Simulation summary

Crystal	Space group	Case	Method	Remark	Cell volume per atom [Å^3/atom]	observed
Pb2SnSeTe2	Cm	-1.5% biaxial strain in the (100) plane	r²SCAN	-	32.1	-
ScAlN2	Pna2_1, orthorhombic	(100) in-plane biaxial strain of -2.25%	SevenNet-0 (machine-learned potential)	doubtful: it relaxed to a cell whose proportions differ from the given one's by over 8%	12.1	-
tetragonal zirconia	-	-	WC	-	11.1	volume 11.13 Å³/atom (diffraction)
CsLaMoO5	P4/nmm, tetragonal	-	PET-MAD-S 1.6 (machine-learned potential)	-	18.9	-
Ba4Co2Cr2O9	Fmm2, orthorhombic	-	PBE+U	-	15.3	-
inverse perovskite Ba3PbO	Pm-3m, cubic	-	revPBE+D3(BJ)	-	32.9	volume 32.54 Å³/atom (diffraction)
Pt3Ni3GeSi5	Pm	-	SevenNet-0 (machine-learned potential)	-	14.0	-
PtCoB2	I-4m2, tetragonal	(001) in-plane biaxial strain of +1%	RPBE	-	9.7	-
antiperovskite Ca3SnO	Pm-3m, cubic	(001) in-plane biaxial strain of +1.5%	MACE-MPA-0+D3(BJ) (machine-learned potential)	-	22.7	unstrained Ca3SnO (Pm-3m): volume 22.59 Å³/atom (diffraction)
SiO2	P6422	+1% uniaxial strain along [11-20]	GGA-PBEsol	-	13.9	unstrained SiO2 (P6222): volume 13.23 Å³/atom (diffraction)
hexagonal close-packed potassium	-	-	r²SCAN	-	76.5	K (Im-3m): volume 71.77 Å³/atom (66 K, diffraction)
copper gallium diselenide	I4_1/amd, tetragonal	-	LDA	-	17.3	CuGaSe2 (I-42d): volume 21.76 Å³/atom (293 K, diffraction)
SiC3	Pmm2, orthorhombic	P = 8 GPa	PBE+D3(BJ)	-	10.1	-
La2V2O9	C2/m, monoclinic	P = 10 GPa	GGA-PBE	-	12.7	-
rock-salt TiC	Fm-3m	at 7.5 GPa	MEAM (force field)	-	10.5	TiC (Fm-3m) at ambient pressure: volume 10.13 Å³/atom (diffraction)
MgZnSe2	R3m, rhombohedral	under uniaxial strain of -1.5% in the [0001] direction	GGA-PBE	-	25.0	-
zinc silicon nitride	R3m, rhombohedral	P = 10 GPa	GGA-PBEsol	-	10.0	-
Fe3Ge	Pm-3m, cubic	-	PET-OMat-S (machine-learned potential)	-	12.0	Fe3Ge (P63/mmc): volume 12.21 Å³/atom (diffraction)
gallium-II	I-43d, cubic	under uniaxial strain of +0.8% in the [111] direction	GGA-PBEsol	-	17.9	unstrained Ga (Cmcm): volume 18.63 Å³/atom (220 K, diffraction)
Ga4P3N	Cm, monoclinic	(010) in-plane biaxial strain of +1.2%	SevenNet-l3i5 (machine-learned potential)	-	18.7	-
InGa4AlN6	Cm	+2% biaxial strain in the (010) plane	GGA-PBEsol	-	12.2	-
AgSe	Pnma, orthorhombic	-	PET-OMAD-S+D3(BJ) (machine-learned potential)	doubtful: it relaxed to a cell whose proportions differ from the given one's by over 8%	19.3	-
Fe4Co3Ni	P4/mmm, tetragonal	under uniaxial strain of +1% in the [110] direction	MACE-MPA-0 (machine-learned potential)	-	11.7	-
CoCuAl	F-43m	+1% biaxial strain in the (111) plane	EAM (force field)	-	15.4	-
MoP	P-6m2	-	revPBE	-	14.7	volume 14.35 Å³/atom (diffraction)
CdHgSTe	P3m1, trigonal	(0001) in-plane biaxial strain of -1%	SevenNet-l3i5 (machine-learned potential)	-	31.1	-
Cu2AuIn	F-43m, cubic	P = 8 GPa	SevenNet-l3i5 (machine-learned potential)	-	15.1	-
Mg4SSe3	Cm	Cm order with 42% unlike pairs	GGA-PBEsol	-	25.2	-
VNbCN	P4/mmm, tetragonal	-	GGA-PBE	-	10.0	-
CuPt-ordered In2AsSb	R3m	+1.6% biaxial strain in the (11-20) plane	LDA	-	31.5	-
CrNiCl3Br3	R3, rhombohedral	-	rev-vdW-DF2	-	23.2	-
PdNi3Ge2Si2	Pm, monoclinic	-	SevenNet-l3i5 (machine-learned potential)	-	13.6	-